Simulation summary

1. TlYS2 (space group R-3m): DFT-PBE computed smallest direct gap 2.390 eV
2. rock-salt BaTe (space group Fm-3m): PBE0@PBE computed smallest direct gap 3.286 eV
3. zinc oxide (space group F-43m, #216), +0.75% biaxial strain in the (001) plane: RPBE computed smallest direct gap 0.624 eV [measured: unstrained ZnO (zinc blende, F-43m): band gap = 3.27 eV]
4. Ag1 F1 Sr1 Te1 (space group P4/nmm, #129), on the lattice of BaAgTeF: DFT (LDA) computed smallest direct gap 0.997 eV
5. rock-salt barium selenide (space group Fm-3m, #225): DFT-PBEsol computed smallest direct gap 2.027 eV [measured: smallest direct gap = 3.66 eV (NaCl structure, 2 K, at X)]
6. cesium auride (space group Pm-3m, #221), +2.4% biaxial strain in the (110) plane, other dimensions held: HSE06@PBE computed smallest direct gap 1.610 eV
7. half-Heusler TiNiSi, -1.2% uniaxial strain along [001]: GW (G₀W₀@PBE) computed smallest direct gap 2.083 eV
8. cubic strontium fluoride (space group Fm-3m, #225), +1.5% biaxial strain in the (110) plane, other dimensions held: DFT-r2SCAN computed smallest direct gap 7.554 eV
9. scheelite-type NaO4I (space group I41/a): PBE+D4 computed smallest direct gap 1.659 eV
10. 3C-silicon carbide, -3.6% biaxial strain in the (001) plane, other dimensions held: HSE06@PBE computed smallest direct gap 5.817 eV [measured: unstrained SiC (3C, F-43m): smallest direct gap = 6.0 eV (298 K)]
11. A-type scandium oxide: DFT-HSE06 computed smallest direct gap 5.684 eV [measured: Sc2O3 (Ia-3): band gap = 5.7 eV]
12. wurtzite zinc sulfide (space group P6_3mc, #186), -1% uniaxial strain along [0001]: DFT-PBEsol computed smallest direct gap 2.221 eV [measured: unstrained ZnS (2H, P63mc): band gap = 3.91 eV (2 K, gap at Gamma)]
13. smithsonite (zinc carbonate) (space group R-3c, #167): DFT-PBE computed smallest direct gap 4.533 eV
14. rock-salt CaO (space group Fm-3m): B3LYP computed smallest direct gap 6.068 eV [measured: smallest direct gap = 7.08 eV (assigned to Γ though others put the least direct gap at X, at an unstated temperature)]
15. Al2 Ga1 Sb3 (space group P3m1, #156): DFT-PBEsol computed smallest direct gap 0.478 eV
16. indium(I) iodide (space group Cmcm, #63), at 2 GPa: GLLB-SC computed smallest direct gap 1.274 eV
17. Au2S (space group Pn-3m), +2% biaxial strain in the (001) plane: GW (G₀W₀@PBE) computed smallest direct gap 2.280 eV
18. MgO (space group Fm-3m), -1.6% uniaxial strain along [001]: HSE06@PBE computed smallest direct gap 6.583 eV [measured: unstrained MgO (rock-salt, Fm-3m): band gap = 7.8 eV (approximate)]
19. Al2 C2 Ca1 (space group P-3m1, #164): TPSS computed smallest direct gap 1.884 eV
20. rock-salt sodium bromide (space group Fm-3m, #225), -1.5% biaxial strain in the (110) plane, other dimensions held: GW (G₀W₀@PBE) computed smallest direct gap 6.676 eV [measured: unstrained NaBr (Fm-3m): band gap = 7.1 eV]
21. rhombohedral germanium telluride, -3% biaxial strain in the (0001) plane: DFT-r2SCAN computed smallest direct gap 0.853 eV
22. B1 calcium sulfide, -2% uniaxial strain along [001]: PBE+D4 computed smallest direct gap 3.074 eV [measured: unstrained CaS (Fm-3m): smallest direct gap = 5.3 eV]
23. C1 Cd1 Se3 (space group R-3c, #167): PBE0@PBE computed smallest direct gap 2.093 eV
24. rock-salt calcium telluride (space group Fm-3m, #225), +2% biaxial strain in the (001) plane, other dimensions held: DFT-PBEsol computed smallest direct gap 2.457 eV
25. cubic boron arsenide (space group F-43m, #216), +1.5% biaxial strain in the (001) plane: DFT-PBEsol computed smallest direct gap 2.995 eV [measured: unstrained BAs (zinc blende, F-43m): smallest direct gap = 4.12 eV (300 K, spectroscopic ellipsometry)]
26. Cs2 Hg1 O2 (space group I4/mmm, #139): HSE06@PBE computed smallest direct gap 3.711 eV
27. zinc-blende InP (space group F-43m): GW (G₀W₀@PBE) computed smallest direct gap 1.178 eV [measured: band gap = 1.3 eV (300 K)]
28. Föppl-structure lithium peroxide, -1.5% biaxial strain in the (11-20) plane: GW (G₀W₀@PBE) computed smallest direct gap 5.413 eV [measured: unstrained LiO (P63/mmc): optical gap = 3.0 eV (powder, 295 K, UV/Vis diffuse reflectance)]
29. CaCd2P2 (space group P-3m1), +1.2% biaxial strain in the (0001) plane: PBE0@PBE computed smallest direct gap 2.199 eV [measured: unstrained CaCd2P2 (P-3m1): band gap = 1.58 eV (powder, photoluminescence)]
30. sphalerite-type cadmium telluride, +1% biaxial strain in the (001) plane: HSE06@PBE computed smallest direct gap 1.384 eV [measured: unstrained CdTe (F-43m): band gap = 1.49 eV (300 K)]
31. Be1 S2 Zn1 (space group P3m1, #156), -1.5% biaxial strain in the (0001) plane: GW (G₀W₀@PBE) computed smallest direct gap 4.532 eV
32. hexagonal diamond silicon (space group P6_3/mmc, #194), +1% biaxial strain in the (0001) plane: DFT-PBEsol computed smallest direct gap 0.782 eV [measured: unstrained Si (diamond structure, Fd-3m): smallest direct gap = 3.35 eV (at Gamma point)]